Calculated properties

[DFT (r2SCAN)] intermetallic Y6Mg22Zr in R3m, H_i: H binding energy (one added atom) = 1.20 eV, volume change on inserting one H atom = 0.5 Å³, net cell magnetic moment change ΔM for one added H atom = -0.51 μ_B
[DFT (r2SCAN)] lanthanum sulfochloride in P4/nmm: cell volume per atom = 27.4 Å³ per atom [experiment: LaSCl (Pbcm): volume = 28.01 Å³/atom (diffraction)]
[RPBE] HgAs2 in P-3m1, (0001) surface: hydrogen adsorption energy calculated with the RPBE functional = 1.41 eV
[DFT (r2SCAN)] LaCuOSe in P4/nmm: cell volume per atom = 18.1 Å³ per atom [experiment: volume = 18.19 Å³/atom (diffraction)]